Calculated properties

compound	symmetry	system	functional	remark	result	experimental value
HfCuGa2	Cmcm	at 8 GPa	DFT-r2SCAN	-	D(E) averaged from about 0.2 eV below to about 0.2 eV above E_F 0.411 states/eV per atom	-
Al2CuPSe2	I-4m2	-	MS-B86bl	doubtful	CBM effective mass 0.53 m0	-
TaPt3	Pm-3m	-2% biaxial strain in the (110) plane	TM	-	atomic volume 15.3 Å3/atom	unstrained TaPt3 (Pmmn): volume = 15.39 Å³/atom (diffraction)
PbMg5S6	P3m1	-	PET-OMat-S (machine-learned potential)	-	atomic volume 24.9 Å3/atom	-
Ni3Pd2Mn2	C2/m	-	DFT-PBEsol	-	magnetic moment per atom 1.37 μ_B/atom	-
Tl2MgSe4	P-42m	-	PET-OMat-S (machine-learned potential)	-	heat of formation -0.46 eV/atom	-
Heusler SnCo2Mn	-	biaxially strained by +1.5% in the (111) plane, cell otherwise fixed	HSEsol	-	D(E) averaged from about 0.2 eV below to about 0.2 eV above E_F 0.599 states/eV per atom; spin polarisation near the Fermi level -53.66 %; largest single-site spin moment (m_max) 3.836 μ_B	unstrained SnCo2Mn (L2_1, Fm-3m): ordered moment = 4 μB (for Mn)
Pd6S	R-3m	-	GFN1-xTB (tight binding)	-	atomic volume 15.4 Å3/atom	-
1T-PdSe2	P-3m1	+2% uniaxial strain along [1-100]	DFT-r2SCAN	-	average lateral strain -0.811 %	-
Ag6Ti2HfMg3	Cmmm	+2% axial strain in the [100] direction	DFT-r2SCAN	-	magnetic moment per atom 0.26 μ_B/atom	-
FeSn	C2/m	no spin	DFT-PBEsol	-	lattice parameter a 12.42 Å; unit-cell edge length b 4.091 Å; cell length c 5.157 Å; mass density 9.096 g cm⁻³; avg. NN distance r_NN 2.535 Å	-
Ga4BP5	I-4m2	-	MACE-MPA-0 (machine-learned potential)	without LO-TO splitting	ω_max(Γ) 502 cm^-1	-
HgNa2Cs2Sb2	R-3m	-	DFT-PBEsol	doubtful	static ε_r 9.5	-
Pd2Ba	P6/mmm	-	DFT-r2SCAN	-	heat of formation -0.51 eV/atom	-
CoPbNaH6	F-43m	-	DFT-PBEsol	-	Hill shear modulus 13.88 GPa; E_VRH 37.70 GPa; single-crystal elastic constant C11 72.83 GPa; single-crystal elastic constant C12 29.75 GPa; single-crystal elastic constant C44 10.27 GPa	-
Cd2Pt2Mg3	R-3m	-	DFT-PBEsol	without LO-TO splitting	ω_max(Γ) 312 cm^-1	-
BiCu2AgF8	I-4	-1.2% axial strain in the [110] direction	PET-MAD-S 1.6 (machine-learned potential)	-	atomic volume 13.4 Å3/atom	-
KHoSe2	R-3m	-	PET-OMat-S (machine-learned potential)	-	Hill shear modulus 23.24 GPa; E_VRH 57.49 GPa; single-crystal elastic constant C11 75.31 GPa; single-crystal elastic constant C12 20.80 GPa; single-crystal elastic constant C13 19.54 GPa; single-crystal elastic constant C33 59.46 GPa	-
GaFe9Sc2	P4/mmm	-	PET-OMat-S (machine-learned potential)	-	min. optical phonon freq. at Γ (imag. as negative) 54.75 cm^-1	-
CuO	R3m	+2.4% biaxial strain in the (0001) plane	WC	-	D(E) averaged from about 0.2 eV below to about 0.2 eV above E_F 1.257 states/eV per atom	-
RuIrScB2	I-4m2	-	DFT-r2SCAN	-	D(E) averaged from about 0.2 eV below to about 0.2 eV above E_F 0.323 states/eV per atom; Hill shear modulus 93.93 GPa; E_VRH 240.8 GPa; single-crystal elastic constant C11 333.8 GPa; single-crystal elastic constant C12 130.5 GPa; single-crystal elastic constant C13 138.4 GPa	-
HfSiCSn	Pmm2	-	DFT-r2SCAN	-	reflectance (589 nm) 43.05 %; index of refraction n for 589 nm light 2.422; optical constant k at λ = 589 nm 2.303; index of refraction n for 193 nm light 1.710; optical constant k at λ = 193 nm 1.990	-
COS	R3m	at 2 GPa	rVV10	-	min. optical phonon freq. at Γ (imag. as negative) 141.3 cm^-1	-
Ca3Hf2Te7	I4/mmm	-	MACE-MPA-0 (machine-learned potential)	-	heat of formation -0.94 eV/atom	-
Sc2PSe	Pmmn	-	HSE12	-	atomic volume 19.4 Å3/atom	-
cubic CdS	F-43m	under uniaxial strain of +3% in the [110] direction, other dimensions fixed	DFT-HSE06	-	avg. NN distance r_NN 2.568 Å; shortest S nearest-neighbour distance 2.568 Å; longest S–neighbour distance in the first coordination sphere 2.581 Å	-
Re2YLaCSi2	Cm	-	DFT-PBEsol	-	heat of formation -0.60 eV/atom	-
MoTi3Si4	Pm	(001)-plane biaxial strain: -1.5%	OFR2	-	D(E) averaged from about 0.2 eV below to about 0.2 eV above E_F 0.563 states/eV per atom	-
Pt2TaSSe5	P3m1	-	rVV10	-	lattice parameter a 3.690 Å; cell length c 16.93 Å; mass density 8.299 g cm⁻³; avg. NN distance r_NN 2.563 Å	-
Ca2Zn2GeSn	P-6m2	-	SG4	-	atomic volume 22.2 Å3/atom	-
Bi2Se3	P31c	(10-10)-plane biaxial strain: +1%	PET-MAD-S 1.6 (machine-learned potential)	-	energy relative to the unstrained structure 0.821 meV per atom; average in-plane normal stress (+ tensile, − compressive) 0.393 GPa	-
BiHgBaNa	F-43m	-	DFT (LDA)	-	calculated energy band gap 0.67 eV	-